Calculated properties

Crystal  Space group  Case  Functional  Volume [Å³/atom]  measured
CuTeSeBr  P212121  -  r²SCAN+rVV10  27.9  -
Ga2BiOF7  Imm2, no. 44  -  HSE06 hybrid DFT  14.4  -
Be5SiAs2  I-4m2, no. 119  -  r2SCAN meta-GGA  13.8  -
CuLi5As2  Pmma, no. 51  -  r²SCAN+rVV10  15.2  -
magnesium hexafluorozirconate  R-3, no. 148  -  r2SCAN meta-GGA  15.2  -
ZrInKS4  P21/m, no. 11  -  r2SCAN meta-GGA  27.0  -
Cr5O12  P622, no. 177  -  r²SCAN+U  14.8  -
PtCu2TlO4  I4/mmm, no. 139  -  r²SCAN+rVV10  12.9  -
TaCs2Cl6  Fm-3m, no. 225  -  GGA-PBE  33.5  volume = 30.10 Å³/atom (200 K, diffraction)
AlScHg2F6  Fm-3m, no. 225  -  r2SCAN meta-GGA  13.4  -
SnLiF3  P63mc, no. 186  -  HSE06+D3  13.4  -
PbCoSc  P63/mmc, no. 194  -  r2SCAN meta-GGA  18.7  -
NiPtRh2O6  R3  -  r²SCAN+U  10.6  -
Cd3La2Cl12  P-3, no. 147  no spin  r²SCAN+rVV10  24.1  -
NiCeAs2  P4/nmm, no. 129  -  r2SCAN meta-GGA  19.3  -
RuSrSiO5  C2/c, no. 15  -  r2SCAN meta-GGA  12.3  -
Al3CuLa  I4mm, no. 107  -  r2SCAN meta-GGA  19.6  -
ScYLa2O6  R3, no. 146  -  r2SCAN meta-GGA  14.6  -
Ni6MgNa2O14  C2, no. 5  -  r²SCAN+rVV10  10.3  -
Co2LiO4  P2/m, no. 10  -  r²SCANh  9.2  -
CrRb2Cl5  I4mm, no. 107  -  r²SCAN+rVV10  29.5  -
AgK2As  Cmcm, no. 63  -  HSEsol  29.2  AgK2As (C2221): volume = 29.86 Å³/atom (diffraction)
NiV2B2  P4/mbm, no. 127  -  r2SCAN meta-GGA  9.3  -
TaOsNiTe2  P21, no. 4  -  r²SCAN+rVV10  20.6  -
Pt4Cr2Ge  I4/mmm, no. 139  -  GGA-PBE  15.6  -
TaSF2  P4/mmm  -  GGA-PBE  19.8  -
Ta2Mn2KN5  Cmc21, no. 36  -  r²SCAN+rVV10  14.6  -
AlFeBe2O4  P-3m1, no. 164  -  r²SCAN+U  8.5  -
CrLuO4  I41/amd, no. 141  -  GGA-PBE  13.0  volume = 12.71 Å³/atom (diffraction)
Si3C5  P-43m, no. 215  -  r2SCAN meta-GGA  9.2  -
LiLaMn5Ge4  Cmmm  -  r2SCAN meta-GGA  18.3  -
Cr8CuLi3Se16  P-4m2, no. 115  -  r2SCAN meta-GGA  20.5  -